Crystal; Space group; Case; experimental value; Theory; net magnetic moment μ [μB per atom]
CrAuSe4; P2/m; -; -; r2SCAN+rVV10; 0.00
CuCd2As2O8; P-1; -; -; mTASK; 0.08
SrCrF6; P312; -; -; DFT (PBEsol); 0.25
K2CuF2Br2; C2/m; -; -; HISS; 0.14
Co2FeSi; Fm-3m; [001] axis strained uniaxially by -2.4%; unstrained Co2FeSi (L2_1 Heusler, Fm-3m): saturation moment per atom 1.492 μB (5 K, SQUID magnetometry); HSE06 hybrid DFT; 1.50
CsOsF6 (caesium hexafluoroosmate(V)); R-3m; using the FrOsF6 cell parameters; -; optB86b-vdW; 0.38
TiAg; Pmma; +2.4% biaxial strain in the (010) plane, other dimensions held; -; r2SCAN meta-GGA; 0.71
Cr3WSb8; P422; -3.6% biaxial strain in the (110) plane, other dimensions held; -; DFT-LDA; 0.55